DFT results

monoclinic InGa$_2$AlSb$_2$As$_2$ (Cm), -3% uniaxial deformation along [001] by SCAN => theoretical bandgap energy 0.3 eV
monoclinic Sn$_2$TiSe$_4$Te$_2$ (C2/m), at 6 GPa by HISS => theoretical bandgap energy 0.0 eV
hexagonal YTlSe$_2$ (P6$_3$/mmc), (0001) biaxial strain, ε = -1% by TASK => theoretical bandgap energy 2.5 eV
monoclinic HfZrN$_2$Se (C2/m) by GW (G0W0 from r2SCAN) => theoretical bandgap energy 1.1 eV
monoclinic Cd$_6$S$_3$SeTe$_2$ (C2/m) by hybrid DFT (HSE06) => theoretical bandgap energy 0.0 eV
rhombohedral HgZn$_4$S$_4$Te (R3m) by DFT (r2SCAN) => theoretical bandgap energy 0.3 eV
rhombohedral In$_2$B$_5$N$_6$P (R3m) by DFT (LDA) => theoretical bandgap energy 0.0 eV
tetragonal ScNbO$_4$ (I4$_1$/a) by GW (G0W0 from PBEsol) => theoretical bandgap energy 5.0 eV; vs observed: ScNbO4 (monoclinic wolframite-type, P2/c): band gap 4.8 eV (powder, UV-vis diffuse reflectance)